Simulation summary

At the r2SCAN level, Sr4Zr3Ti3O16 (space group C2) shows a G-modulus of 63 GPa and a Young's modulus of elasticity of 167 GPa.
According to r2SCAN+U+rVV10, Cu13O12(O2) (space group P-1) has a calculated density of 6.47 g cm⁻³ and a decomposition energy ΔEd (compound minus competing phases) of 49 meV per atom.
As measured, SnSe (Pnma) has a formation enthalpy of -88.6 kJ/mol. According to r2SCAN+rVV10, SnSe (space group #160) has an E_f of -0.44 eV per atom.
According to r2SCAN, the Cu2SiSe3(110) surface (space group #9) has a surface formation energy of 0.35 J/m².
At the PBEsol level, Sc4Ir3Sn (space group P4/mmm) shows a V/N of 17.5 Å³/atom.
At the r2SCAN level, the LiRhPd3Zn3(10-11) surface (space group #166) (remark: on the RhPdZn2 side of (10−11), next to Rh) shows an energy barrier for dissociating gaseous CH4 on the surface (r²SCAN) of 0.56 eV, an activation barrier Ea for CH4(ads) dissociation calculated with the r2SCAN functional of 0.71 eV and a r2SCAN transition-state energy for CH4 dissociation of 0.56 eV.
According to r2SCAN, NaLiSiB3 (space group R-3m) has a bulk modulus K of 55 GPa.
Measurements on BiInO3 (Pna21) find a volume of 13.99 Å³/atom (diffraction). At the r2SCAN level, BiInO3 (space group #161) shows a V/N of 14.5 Å³/atom.
According to r2SCAN, NaY2Al3Hf2O12 (space group #142) has a magnetization M of 0.00 Bohr magnetons per atom.
According to r2SCAN, Ba4Nb12O19 (space group #47) has a calculated density of 6.97 g cm⁻³, a decomposition energy ΔEd (compound minus competing phases) of 26 meV per atom, a cohesive energy of 6.66 eV per atom and an electronic DOS g(EF) of 0.23 per eV per atom.
According to r2SCAN+rVV10, the (10-13) surface of 2H-WSeS (space group P63mc) (remark: may be polar) has a surface formation energy of 1.28 J/m².
At the r2SCAN level, the MgZr4O9(311) surface (space group #12) shows a surface formation energy of 1.08 J/m².